Task: estimate the r2SCAN meta-GGA result for AuBa2Pd in P21/m, #11.
Answer: ρ 7.43 g/cm³, energy above the convex hull of competing phases -6 meV per atom, cohesive energy (E_coh) 3.58 eV per atom and electronic density of states at the Fermi level N(E_F) 0.60 per eV per atom

Task: estimate the r2SCAN meta-GGA result for a (001)-oriented Hf4IrTl surface in P4/mmm, #123.
Answer: surface energy σ 1.35 J/m2

Task: estimate the RPBE result for a (11-21)-oriented LaPtTl surface in P-62m, #189.
Answer: dissociative adsorption barrier of gas-phase H2 (RPBE) 0.21 eV, DFT-RPBE transition state energy for dissociative chemisorption of H2 0.21 eV and RPBE energy of H2 fragments coadsorbed on neighboring sites -0.01 eV

Task: estimate the VASP (PBEsol) result for tantalum-doped MoS2 with a dopant concentration of 10^19.47 cm⁻³, grown at 1100 °C and anion share 0.6.
Answer: base-10 logarithm of the hole concentration per cm³ 19.00, log10 of the solubility limit in cm⁻³ 21.03 and supersaturation expressed as a chemical potential difference -1.02 eV

Task: estimate the DFT (PBE) result for V3Pt in Pm-3m.
Answer: ρ 10.28 g/cm³, energy above the convex hull of competing phases 193 meV per atom, cohesive energy (E_coh) 5.66 eV per atom and electronic density of states at the Fermi level N(E_F) 1.70 per eV per atom

Q: What does HSE06 hybrid DFT give for CsCaHfF7 in Cmcm?
A: The theoretical bandgap energy is 8.91 eV.

Task: estimate the an estimate of Eu²⁺'s light (r²SCAN+U ΔSCF and a learned potential's force constants) result for strontium thioaluminate in Cccm, #66.
Answer: estimated Stokes shift of divalent europium luminescence 0.12 eV and estimated Eu²⁺ emission bandwidth at 300 K 140 meV

Task: estimate the HSE06 defect energies with PBEsol corrections in mass action result for 4H-SiC grown at T = 1800 °C with anion share 0.8 and doped with Al to 10^18.6 cm^-3.
Answer: base-10 logarithm of the hole concentration per cm³ 17.49, log10 of the compensating charge concentration in cm⁻³ 13.61, log10 of the solubility limit in cm⁻³ 19.77 and supersaturation expressed as a chemical potential difference -0.897 eV

Task: estimate the VASP (PBEsol with hybrid band edges) result for GaAs with 50% GaSb, doped with 10^18.43 cm⁻³ Cd, grown at 500 °C with anion share 0.3.
Answer: base-10 logarithm of the hole concentration per cm³ 18.43, log10 of the compensating charge concentration in cm⁻³ 12.5, log10 of the solubility limit in cm⁻³ 18.23 and supersaturation expressed as a chemical potential difference 0.0627 eV

Task: estimate the HSE06 hybrid DFT result for half-Heusler LuPtSb.
Answer: theoretical bandgap energy 0.42 eV

Q: What does DD-RSH-CAM, with the vacuum from r²SCAN+rVV10 give for a (0001)-oriented boron nitride surface in P-6m2, #187?
A: The E_vac − E_VBM (DD-RSH-CAM) is 7.24 eV and the depth of the DD-RSH-CAM conduction band minimum below the vacuum level is 0.32 eV.
Experiment gives BN (cubic, F-43m) an electron affinity of -0.3 eV.

Q: What does r2SCAN meta-GGA give for Dy3Y2Pd2Pb in I4cm?
A: The formation energy is -0.71 eV per atom.

Task: estimate the r2SCAN meta-GGA result for Bi3Ho3Ni in I-4m2, #119 (remark: 4f moments left out).
Answer: magnetization M 0.00 μB/atom

Task: estimate the r²SCAN+rVV10 result for a (110)-oriented LaNi4Pb surface in F-43m, #216.
Answer: surface energy σ 1.19 J/m2

Q: What does r2SCAN meta-GGA give for BaH5Na2Rb in Amm2, #38?
A: The average volume per atom is 18.0 A^3/atom.

Q: What does BEEF-vdW give for ordered Mg0.25Cd0.75S in P-43m, #215?
A: The formation energy is -0.70 eV per atom.

Q: What does DFT (PBE) give for In2Ir in Fm-3m, #225?
A: The average volume per atom is 22.0 A^3/atom.

Q: What does VASP (PBE, k-mesh) give for NV⁻ in diamond with side Si+Si+Si at (+2, +2, +2)% strain?
A: The E_ZPL is 1.825 eV and the Huang–Rhys parameter S is 2.60.

Q: What does r2SCAN meta-GGA give for a (331)-oriented C15 LaRh2 surface in Fd-3m, #227?
A: The surface energy σ is 1.60 J/m2.

Q: What does r2SCAN meta-GGA give for B2 CuSc?
A: The magnetization M is 0.00 μB/atom.

Q: What does r2SCAN meta-GGA give for a (10-12)-oriented BaCuSi surface in P63/mmc, #194?
A: The work function Φ is 2.92 eV.

Task: estimate the r2SCAN meta-GGA result for CoU in Pm-3m, #221.
Answer: maximum on-site magnetic moment 2.24 μ_B, volume magnetization μ_0M 0.50 T and abs((N_↑ − N_↓)/(N_↑ + N_↓)) at E_F 52 %

Q: What does r2SCAN meta-GGA give for a (100)-oriented HfPt2 surface in Pnma, #62?
A: The surface energy σ is 1.90 J/m2.

Task: estimate the r2SCAN meta-GGA result for LaNb2O7Rb in Imma, #74.
Answer: ρ 5.16 g/cm³, energy above the convex hull of competing phases 11 meV per atom and cohesive energy (E_coh) 6.50 eV per atom